Task: estimate the r²SCAN result for CuAu-ordered AlInAs2 [P-4m2].
Answer: volume per atom 25.5 Å3/atom

Q: What does r2SCAN0 give for triclinic TcSi7O16 [P1]?
A: The volume per atom is 15.4 Å3/atom.

Q: What does GGA-PBEsol give for hexagonal CrGe2 [P6222]?
A: The volume per atom is 13.5 Å3/atom.

Q: What does r2SCAN+rVV10 give for Sr4BiAsO [I4mm]?
A: The volume per atom is 29.5 Å3/atom.

Task: estimate the r2SCAN+rVV10 result for monoclinic AlIn4AgSe8 [P2].
Answer: volume per atom 27.5 Å3/atom

Task: estimate the r²SCAN result for trigonal RuCrV4 [P3m1].
Answer: volume per atom 12.8 Å3/atom

Task: estimate the r2SCAN+rVV10 result for Ag2HgSnTe2S2 [C2].
Answer: volume per atom 28.2 Å3/atom

Q: What does GGA-PBEsol give for orthorhombic AuTa5 [Cmmm]?
A: The volume per atom is 17.4 Å3/atom.

Task: estimate the r²SCAN result for hexagonal Nb3Bi2S6 [P63/mcm].
Answer: volume per atom 22.9 Å3/atom

Task: estimate the HSE result for ordered inverse spinel TiZn2O4.
Answer: volume per atom 10.8 Å3/atom
In the lab, it shows a volume of 10.81 Å³/atom (diffraction).

Task: estimate the r2SCAN+rVV10 result for β-NaFeO2-type InLiS2.
Answer: volume per atom 22.5 Å3/atom
Measurements on it find a volume of 22.43 Å³/atom (diffraction).

Task: estimate the rev-vdW-DF2 result for monoclinic SnKBr2F [P21/m].
Answer: volume per atom 27.4 Å3/atom

Task: estimate the r²SCAN result for orthorhombic Bi2Cs2O5 [Imma].
Answer: volume per atom 19.0 Å3/atom

Q: What does r2SCAN+rVV10 give for Cd3TeS2 [Cc]?
A: The volume per atom is 27.9 Å3/atom.

Q: What does r²SCAN give for γ-In2Se3?
A: The volume per atom is 30.0 Å3/atom.
As measured, it has a volume of 28.22 Å³/atom (diffraction).

Task: estimate the r²SCAN result for tetragonal CrHf5Sb2 [I4/mcm].
Answer: volume per atom 20.8 Å3/atom

Q: What does r2SCAN+rVV10 give for Sc5AsS4 [C2/m]?
A: The volume per atom is 18.1 Å3/atom.

Q: What does r²SCAN give for A15 V3Sb [Pm-3n]?
A: The volume per atom is 14.8 Å3/atom.
Experiment gives it a volume of 14.71 Å³/atom (diffraction).

Q: What does r²SCAN give for DyPd2P2 [I4/mmm]?
A: The volume per atom is 16.4 Å3/atom.

Q: What does HSE give for trigonal ZnGeTeO6 [P-31c]?
A: The volume per atom is 10.0 Å3/atom.

Task: estimate the r²SCAN result for SmTaO4 [C2/c].
Answer: volume per atom 12.9 Å3/atom

Q: What does r²SCAN give for monoclinic BeZr2As [P21/m]?
A: The volume per atom is 17.0 Å3/atom.

Q: What does r2SCAN+D4 give for YB [R-3m]?
A: The volume per atom is 17.1 Å3/atom.

Q: What does r2SCAN+D4 give for As3Se4 [R-3m]?
A: The volume per atom is 22.8 Å3/atom.